orthorhombic Ba3HgSb2 in Immm, No. 71 / a learned potential, which relaxed it where DFT didn't / volume, as a learned potential alone relaxes it 44.01 Å³ per atom / formation energy, as a learned potential alone relaxes it -0.915 eV per atom / energy above rivals, as a learned potential alone relaxes it 176 meV per atom
YAcCF2 in P3m1 / DFT-HSE06 / calculated least direct gap 1.87 eV
trigonal La4O5Se in P-3m1, No. 164 / DFT-HSE06 / calculated band gap 3.49 eV
monoclinic TeO2 (tellurium dioxide) in P21, No. 4 / r²SCAN+rVV10 / lowest optical vibration 40 cm⁻¹ / highest vibration at Γ, with the longitudinal shift 756 cm⁻¹ / total width of the hyperbolic ranges 417 cm⁻¹
Cs2Se in Pnma / r²SCAN+rVV10 / hole mass in the heaviest direction 4.24 mₑ / holes' distance to the next band at their edge 0.06 eV / electrons' least distance to the next band, among the states near their edge 0.32 eV / holes' least distance to the next band, among the states near their edge 0.00 eV
orthorhombic Al3Mo in Immm, No. 71 / DFT-r2SCAN / formation energy -0.31 eV per atom
trigonal AcAlHIn in P3m1, No. 156 / DFT-r2SCAN / calculated least direct gap 0.62 eV
cubic Cl6Cs2Si in Fm-3m, No. 225 / r²SCAN+rVV10 / density 3.28 g/cm³ / energy above competing phases -15 meV/atom / cohesive energy 3.47 eV/atom
matlockite (PbClF) in P4/nmm / rev-vdW-DF2 / volume 20.4 Å³ per atom [lab value: volume = 20.40 Å³/atom (diffraction)]
double perovskite Ba2CdO6W in Fm-3m, No. 225 / DFT-r2SCAN / net magnetic moment 0.00 μB per atom
NaAuS2 in C2/m / DFT-r2SCAN / electronic permittivity 7.03
trigonal MgN2Zn2 in P-3m1, No. 164 / DFT-HSE06 / calculated band gap 1.46 eV
cubic CuS4Sc2 in Fd-3m, No. 227 / a learned potential, quasi-harmonic to first order, on a structure that the potential relaxed and DFT didn't / thermal expansion along c at 300 K by a learned potential 8.4 10⁻⁶/K
wurtzite-stannite Cu2MgS4Si / DFT-r2SCAN / static dielectric constant 8.0
cubic NaO6W2 in Fm-3m, No. 225 / r²SCAN, for the best-conducting or the mean polarisation / energy of the lowest plasmon for the best-conducting or the mean polarisation 2.04 eV
PbFCl-type zirconium oxysulfide / DFT-HSE06 / calculated band gap 1.60 eV